Simulation summary

Formula	Space group	Case	experiment	Method	Remark	Result
CdBeSeTe	P3m1	(11-20) surface, 6.2 Å film	-	PBE+D3(BJ)	-	IP 5.71 eV
cubic Ni	Fm-3m, No. 225	Fe substitutional (Fe_{Ni}), 1 in 27	-	GGA-PBEsol	-	substitutional energy -0.41 eV
rhombohedral Ag3LiO2	R-3m, No. 166	-	-	r²SCAN	-	GH 5.05 GPa; Hill-averaged Young's modulus 14.81 GPa; elastic constant C11 78.74 GPa; elastic constant C12 70.45 GPa; elastic constant C13 70.72 GPa; elastic constant C33 95.31 GPa
ferroelectric LiNbO3	-	neutral vacant Nb site (Va_{Nb}), 40-atom cell	-	GGA-PBEsol	-	average outward relaxation of the first-neighbor shell around the defect 0.311 Å; displacement d_max of the most displaced host atom 0.640 Å
rhombohedral STe4Zn5	R3m, No. 160	Ga-for-Zn substitution (Ga_{Zn}) (site 2 of 5), 1 in 20	-	PET-OMat-S (machine-learned potential)	-	substitutional energy 0.71 eV
monoclinic GeHfN8Si3Sn	Pm, No. 6	-	-	GGA-PBEsol	-	excess enthalpy over a mechanical mixture of Pm Sn2GeSi3N8 and Pm Hf2GeSi3N8 -0.398 meV/atom
rhombohedral NaO3Ta	R-3, No. 148	-	NaO3Ta (Pnma): volume 11.74 Å³/atom (diffraction)	MACE-MPA-0 (machine-learned potential)	-	atomic volume 13.4 Å3/atom
rock-salt AgCl(001) surface	-	11.2 Å film	-	LDA	doubtful: it includes the strain energy of another functional's geometry	E_surf 0.39 J/m2
NaCl-type LuN(001) surface	-	9.5 Å film	-	PET-MAD-S 1.6 (machine-learned potential)	-	E_surf 1.52 J/m2
monoclinic GeN4Si2	P21/m, No. 11	-	-	GGA-PBE	doubtful: it includes the strain energy of another functional's geometry	E_form -0.74 eV atom⁻¹
HfZr2TiN2	Amm2	-	-	PET-OMAD-S (machine-learned potential)	without LO-TO splitting	top zone-centre optical mode 593 cm-1
AsGe2P	-	two-dimensional structure	-	MACE-MPA-0+D3(BJ) (machine-learned potential)	-	alloy formation energy referenced to the corresponding GeP and GeAs sheets -5.201 meV/atom
In3GaAl4P6As2	Cm	-	-	HSE06	-	theoretical band gap 1.85 eV
AuBi2	Fm-3m	(111) surface, 16.4 Å film	-	GGA-PBE	-	average nearest-neighbor distance 3.060 Å; film thickness measured between the outermost atomic centers 14.33 Å; minimum nearest-neighbour distance 3.045 Å
CaF2	-	thin (111)-oriented layer, about 13 Å thick	-	HSE06@PBE	-	EA 1.19 eV
ZrTi3O8	Pm	neutral O vacancy (site 2 of 8), 24-atom cell	-	r²SCAN	-	average outward relaxation of the first-neighbor shell around the defect -0.124 Å; displacement d_max of the most displaced host atom 0.461 Å